Calculated properties

According to HISS, Pt2Mo-type VNi2 (+1.2% biaxial strain in the (001) plane) has a volume of 11.0 Å^3/atom. Experimentally, unstrained VNi2 (Immm) has a volume of 11.57 Å³/atom (diffraction).
At the LDA level, Ce3ZnN (space group P4/mmm) shows a calculated Eg of 0.00 eV.
According to PBEsol, MnFe2Co4Pt2 (space group P3m1) has a formation enthalpy of 0.09 eV/atom.
At the r²SCAN level, WFeNi6 (space group P4/mmm) (remark: doubtful: it includes the strain energy of another functional's geometry) shows a formation enthalpy of -0.02 eV/atom.
At the PBEsol level, La2NiLiSi4 (space group Amm2) shows a volume of 18.2 Å^3/atom.
At the r2SCAN+D3(BJ)-ATM level, C2H5N11O2 (space group P-1) (at 1.5 GPa) shows a calculated Eg of 2.09 eV.
According to PET-OMat-S (machine-learned potential), Lu5Ru4In (space group P4/mmm) has a volume of 19.8 Å^3/atom.
At the MACE-MPA-0 (machine-learned potential) level, PbTiAs2O8 (space group C2/m) (remark: without LO-TO splitting) shows a highest Γ-point phonon frequency of 881 1/cm.
According to r2SCAN+rVV10, C5RuSe5 (space group C2/c) has a calculated Eg^dir of 1.377 eV.
At the HSE06 level, Rb2CuBr7 (space group I4/mmm) shows a CBM effective mass of 0.39 mₑ.
According to r²SCAN, WNi4Ag3 (space group I4/mmm) (on the lattice of WPt4Ag3) has a density of states N(E) averaged over approximately EF ± 0.2 eV of 0.582 states/eV per atom, a second-order elastic constant C11 of 102.3 GPa, a second-order elastic constant C12 of 30.68 GPa, a second-order elastic constant C13 of 7.27 GPa, a second-order elastic constant C33 of -39.85 GPa and a second-order elastic constant C44 of 31.97 GPa.
At the HSE06 level, KAgO2 (space group C2/c) shows a calculated Eg^dir of 3.277 eV and a relative energy vs. the Pmmm polymorph of -11.48 meV atom⁻¹.
According to PBEsol, Sc3NiGa3Ge2 (space group P-62m) (remark: without LO-TO splitting) has a highest Γ-point phonon frequency of 270 1/cm.
According to HSE06, rosiaite-type nickel antimonate (space group P-31m) (remark: doubtful: it includes the strain energy of another functional's geometry) has a formation enthalpy of -1.41 eV/atom.
At the mTASK level, tetragonal CaTiO3 (space group I4/mcm) (-1.5% uniaxial strain along [001]) shows a calculated Eg of 3.35 eV. In the lab, unstrained CaTiO3 (Pnma) shows a band gap of 3.2 eV (powder, 295 K, UV-vis absorption).
At the MS-B86bl level, MgCoIrSn (space group F-43m) shows a density of states N(E) averaged over approximately EF ± 0.2 eV of 0.442 states/eV per atom, a ⟨vF⟩ of 5.820 10⁵ m/s, an electron spin polarization in an energy window around EF of 4.42 % and a maximum local spin moment of 1.287 μB.